Computed values

Measurements on Al (Fm-3m) find a bulk modulus of 70 GPa (approximate). At the PBE level, Al shows a bulk modulus of 79 GPa.
At the r²SCAN level, InGaO3 in R3c (-0.8% biaxial strain in the (0001) plane) shows an energy relative to the unstrained cell of 1.887 meV/atom and a mean in-plane stress, positive in tension of -3.458 GPa.
According to PW91, an atomically thin sheet of InSbSeTe$_2$ (+6% equibiaxial in-plane strain) has a calculated band gap of 0.36 eV.
According to PBE, BaHfSe$_2$ (barium hafnium selenide) in R3m has a density of states within about 0.2 eV of the Fermi level of 0.899 states/eV per atom and a mean Fermi velocity of 1.982 10⁵ m/s.
When GaN (P63mc) is measured, the C33 is 398 GPa (wurtzite), the C44 is 105 GPa (298 K), the Poisson's ratio is 0.18 (single crystal, 298 K), the microindentation hardness is 10.2 GPa (wurtzite), the longitudinal speed of sound is 7.799 km/s (single crystal, average of measured single-crystal elastic constants) and the transverse speed of sound is 4.44 km/s (from the single-crystal elastic constants). According to PBEsol, wurtzite GaN in P63mc has an elastic constant C33 of 384.1 GPa, an elastic constant C44 of 92.13 GPa, a Poisson's ratio (Hill average) of 0.260, a Vickers hardness (empirical estimate) of 16.32 GPa, a longitudinal speed of sound in a polycrystal of 7.375 km/s and a transverse speed of sound in a polycrystal of 4.201 km/s.
At the PBEsol level, ordered Hf$_{0.5}$Ti$_{0.5}$N in P4/mmm shows an elastic constant C13 of 116.5 GPa, an elastic constant C33 of 651.6 GPa, an elastic constant C44 of 144.0 GPa, a Poisson's ratio (Hill average) of 0.235, a longitudinal speed of sound in a polycrystal of 7.302 km/s and a transverse speed of sound in a polycrystal of 4.296 km/s.
According to rev-vdW-DF2, WReS$_4$ (tungsten rhenium sulfide) in P$\bar{6}$m2 (under 6 GPa pressure) has a volume of 16.2 Å³/atom.
Experimentally, VBiO4 (phase not stated) has a refractive index of 2.45 (single crystal, at 670 nm, mean refractive index). At the PBE level, tetragonal zircon VBiO$_4$ in I4$_1$/amd shows a lowest optical phonon at the zone centre (negative if imaginary) of 63.07 cm⁻¹, a mean electronic relative permittivity of 5.673, a long-wavelength refractive index (mean over directions) of 2.382 and a birefringence (extraordinary less ordinary index) of 0.358.
According to TPSS, intermetallic NiW$_3$ in Fm$\bar{3}$m (remark: doubtful: it includes the strain energy of another functional's geometry) has a formation energy of 0.30 eV/atom.
According to CHGNet 0.3.0 (machine-learned potential), NiCu3 in Pm-3m has a volume of 11.5 Å³/atom.
When unstrained C (diamond, Fd-3m) is measured, the highest zone-centre phonon is 1332 cm⁻¹ (single crystal, Raman). According to CHGNet 0.3.0+D3(BJ) (machine-learned potential), diamond (C) (+1.5% (001) biaxial strain) (remark: without LO-TO splitting) has a highest zone-center phonon of 1011 cm-1.
At the GFN1-xTB (tight binding) level, Sn$_3$Si$_4$Ge$_7$ in R3m (ordered R3m structure with 43% unlike-atom pairs) shows a volume of 25.0 Å³/atom.
According to LAK, intermetallic Ni$_4$Ag$_3$In$_3$ in P2/m (+2.25% (100) biaxial strain) has a density of states within about 0.2 eV of the Fermi level of 0.603 states/eV per atom.
According to r2SCANh, TiZr$_2$O$_6$ (titanium zirconium oxide) in Immm has a calculated smallest direct gap of 2.997 eV.
According to MACE-MPA-0 (machine-learned potential), MnTe in P63/mmc (+1.2% biaxial strain in the (0001) plane) has an energy relative to the unstrained cell of 1.526 meV/atom and a mean in-plane stress, positive in tension of 0.846 GPa.
According to r2SCAN+SOC, LiScAuSn in F-43m has a volume of 18.4 Å³/atom.